compound & space group & method & result & experimental value \\
\hline
Cr3Si-type trimolybdenum silicide & - & r²SCANh & lattice constant a 4.865 Å & a = 4.888 Å (A15) \\
Zr5Pb3 & P63/mcm, No. 193 & PBE & formation energy -0.25 eV per atom & formation enthalpy = -404 kJ/mol (give or take 0.032, by direct synthesis calorimetry) \\
lithium triniobate & P21/c, No. 14 & RPBE & lattice constant a 7.694 Å; lattice constant b 5.104 Å; lattice constant c 15.717 Å; cell angle β 106.46 degrees & a = 7.456 Å (powder X-ray diffraction, on the paper's own axes) \\
Ba2B6O9(OH)4 & P21, No. 4 & SCAN & formation energy -2.46 eV per atom & - \\